{"formula": "MoZr₂HfO₈", "sg": "Pmm2, No. 25", "xc": "PET-OMat-S (machine-learned potential)", "lowest optical phonon at the zone centre (negative if imaginary) [cm⁻¹]": 60.04}
{"formula": "Cd₄CaSrSb₄", "sg": "P3̄m1, No. 164", "case": "-1% biaxial strain in the (0001) plane", "xc": "DFT (PBEsol)", "energy relative to the unstrained cell [meV/atom]": 1.893, "mean in-plane stress, positive in tension [GPa]": -0.970}
{"formula": "Hg₅S₂Se₂Te", "sg": "Imm2, No. 44", "case": "+4.5% shear strain between [010] and [100]", "xc": "DFT (PBEsol)", "mean distance to the nearest neighbour [Å]": 2.630, "shortest distance from Hg to its first shell of neighbours [Å]": 2.570, "longest distance from Hg to its first shell of neighbours [Å]": 2.788}
{"formula": "C16 NiZr₂", "sg": "I4/mcm, No. 140", "case": "+3% biaxial strain in the (001) plane", "measured": "unstrained NiZr2 (I4/mcm): volume 18.47 Å³/atom (diffraction)", "xc": "r2SCAN meta-GGA", "volume [Å³/atom]": 19}
{"formula": "VTi₂Zr₂N₅", "sg": "R3̄m, No. 166", "case": "+0.8% biaxial strain in the (0001) plane", "xc": "DFT (PBE)", "volume [Å³/atom]": 11}
{"formula": "W₃NbS₅Se₃", "sg": "Pm, No. 6", "case": "+0.75% biaxial strain in the (001) plane", "xc": "PBE+D3(BJ)", "remark": "doubtful", "density of states within about 0.4 eV of the Fermi level [states/eV per atom]": 0.260}
{"formula": "MoCr6Co", "sg": "P-6m2", "case": "on the lattice of MoRe6Co", "xc": "DFT (PBE)", "remark": "doubtful", "density of states within about 0.2 eV of the Fermi level [states/eV per atom]": 1.903}
{"formula": "Mo₃ZrSe₃Te₅", "sg": "Pm, No. 6", "case": "+2.25% biaxial strain in the (001) plane, other dimensions held", "xc": "r2SCAN meta-GGA", "density of states within about 0.4 eV of the Fermi level [states/eV per atom]": 0.466}
{"formula": "MoRu", "sg": "P-6m2", "xc": "DFT (PBEsol)", "volume [Å³/atom]": 14}
{"formula": "wurtzite zinc sulfide", "sg": "P6₃mc, No. 186", "case": "started as wurtzite", "measured": "ZnS (phase not stated): formation enthalpy -205.6 kJ/mol (298 K)", "xc": "r2SCAN meta-GGA", "remark": "doubtful: it includes the strain energy of another functional's geometry", "energy of formation [eV/atom]": -1.0}
{"formula": "Ge₃Si₁₁", "sg": "Imm2, No. 44", "case": "+1.5% uniaxial strain along [100]", "xc": "DFT (PBEsol)", "volume [Å³/atom]": 21}
{"formula": "cubic perovskite strontium hafnate", "xc": "vdW-DF-cx", "volume [Å³/atom]": 14}
{"formula": "Ca2TiSnO6", "sg": "Pmm2", "case": "at 16 GPa", "xc": "DFT (PBE)", "remark": "doubtful", "mean electron mass [m_e]": 1.59}
{"formula": "Hf₂SrBaO₆", "sg": "P4/mmm, No. 123", "case": "-1.2% uniaxial strain along [110]", "xc": "DFT (PBEsol)", "mean electron mass [m_e]": 0.46}
{"formula": "Sn₃Ge₂", "sg": "P4/mbm, No. 127", "case": "+0.5% uniaxial strain along [110]", "xc": "GFN1-xTB (tight binding)", "energy relative to the unstrained cell [meV/atom]": 0.037, "uniaxial stress, positive in tension [GPa]": 0.449}
{"formula": "Al₃N₂As", "sg": "P3m1, No. 156", "xc": "DFT (PBE)", "density of states within about 0.2 eV of the Fermi level [states/eV per atom]": 0.175}
{"formula": "SnGe3Si2N8", "sg": "Pm", "case": "+0.75% uniaxial strain along [100]", "xc": "DFT (PBE)", "volume [Å³/atom]": 13}
{"formula": "PtHfSSe₃", "sg": "P3m1, No. 156", "xc": "PBE+D3(BJ)", "density [g/cm³]": 8.087, "mean distance to the nearest neighbour [Å]": 2.548, "lattice constant a [Å]": 3.690, "lattice constant c [Å]": 11.19, "mean distance from the Hf site to its 6 nearest neighbours [Å]": 2.610}
{"formula": "Sn₂CuCdO₆", "sg": "R3, No. 146", "xc": "DFT (PBEsol)", "energy of formation [eV/atom]": -1.3}
{"formula": "GeBi2S2Te2", "sg": "R3m", "xc": "DFT-LDA", "volume [Å³/atom]": 26}
{"formula": "β′-AgCd", "xc": "optB88-vdW", "density of states within about 0.2 eV of the Fermi level [states/eV per atom]": 0.256, "mean Fermi velocity [10⁵ m/s]": 15.73, "shear modulus (Hill average) [GPa]": 14.30, "Young's modulus (Hill average) [GPa]": 40.27, "elastic constant C11 [GPa]": 74.25, "elastic constant C12 [GPa]": 72.01}
{"formula": "thallium fluoride (TlF)", "case": "two-dimensional crystal", "xc": "r2SCAN meta-GGA", "remark": "doubtful", "hole mass (harmonic mean over directions) [m_e]": 1.147}
{"formula": "MgGeZn₂O₄", "sg": "Cm, No. 8", "xc": "DFT (PBE)", "mean electron mass [m_e]": 0.66}
{"formula": "Al₂ScLaO₆", "sg": "I4̄2m, No. 121", "xc": "DFT (PBEsol)", "volume [Å³/atom]": 10}
{"formula": "AgTi", "sg": "P4/nmm, No. 129", "case": "on the lattice of TiCu", "xc": "DFT (PBEsol)", "mean distance to the nearest neighbour [Å]": 2.601, "mean distance from the Ag site to its 9 nearest neighbours [Å]": 2.655}
{"formula": "GaInNSb", "sg": "R3m, No. 160", "case": "+0.8% biaxial strain in the (0001) plane", "xc": "DFT (PBEsol)", "volume [Å³/atom]": 22}
{"formula": "Cu₃Ba₂LuO₆", "sg": "P4/mmm, No. 123", "case": "+1.6% uniaxial strain along [001]", "xc": "r2SCAN meta-GGA", "mean transverse strain [%]": -0.216}
{"formula": "Ge₅Si", "sg": "P3m1, No. 156", "case": "+2.25% biaxial strain in the (11-20) plane, other dimensions held", "xc": "DFT (PBE)", "calculated band gap [eV]": 0.0}
{"formula": "Cr₂Ca₃O₇", "sg": "Cmc2₁, No. 36", "xc": "r2SCAN meta-GGA", "largest spin moment on one atom [μB]": 1.940}
{"formula": "VSn3S7Se", "sg": "P3m1", "case": "-1% biaxial strain in the (0001) plane", "xc": "r2SCAN meta-GGA", "density of states within about 0.4 eV of the Fermi level [states/eV per atom]": 0.267, "spin polarisation near the Fermi level [%]": 76.01, "largest spin moment on one atom [μB]": 1.372}
{"formula": "rutile-type iridium oxide", "case": "+1.5% biaxial strain in the (110) plane", "xc": "DFT (PBE)", "lowest optical phonon at the zone centre (negative if imaginary) [cm⁻¹]": 168.3}
{"formula": "TaOTe", "sg": "Pmn2₁, No. 31", "case": "at 5 GPa", "xc": "DFT (PBEsol)", "calculated band gap [eV]": 0.0}